CsCl-type CsH (Pm-3m): calculated and measured properties

### Lattice constant a
| source | value | notes |
|---|---|---|
| PBE | 3.85 Å | calculated |
| HSE06 | 3.832 Å | calculated |
| r²SCAN | 3.819 Å | calculated |
| experiment | 3.82 Å | powder, 100 K |

### Bulk modulus
| source | value | notes |
|---|---|---|
| AFQMC | 15.49 GPa | calculated |
| experiment | 14.2 GPa | 8-coordinate, high-pressure phase |